Lu$_7$HfW$_{11}$SbO$_{48}$ in P1, no. 1 was studied in HSE06, where its theoretical E$_g$^dir equals 5.65 eV and its theoretical E$_{gap}$ with SO coupling equals 5.58 eV.
Mg$_4$As$_2$O in R$\bar{3}$, no. 148 was studied in HSE06, where its theoretical E$_g$^dir equals 1.66 eV and its theoretical E$_{gap}$ with SO coupling equals 1.43 eV.
tetragonal strontium molybdate(VI) was studied in HSE06, where its theoretical E$_g$^dir equals 5.23 eV.
Sr$_3$ZnGaAsO$_4$ in P4/nmm, no. 129 was studied in HSE06, where its theoretical E$_g$^dir equals 1.06 eV and its theoretical E$_{gap}$ with SO coupling equals 0.95 eV.
Within HSE06, TiTcO$_4$ in P$\bar{4}$2$_1$m, no. 113 is found to have a theoretical E$_g$^dir of 2.28 eV.
Within HSE06, orthorhombic LaGaO3 in Pnma is found to have a theoretical E$_g$^dir of 5.48 eV and a theoretical E$_{gap}$ with SO coupling of 5.38 eV. Experimentally, it has a band gap of 4.4 eV (orthorhombic perovskite) and a band gap of 4.4 eV.
Within HSE06, CsRbWMo2Tc3Sb3Se3 in P21/m is found to have a theoretical E$_g$^dir of 0.43 eV.
lutetium sesquiselenide (Lu$_2$Se$_3$) in Ia$\bar{3}$, no. 206 was studied in HSE06, where its theoretical E$_g$^dir equals 2.75 eV and its theoretical E$_{gap}$ with SO coupling equals 2.62 eV.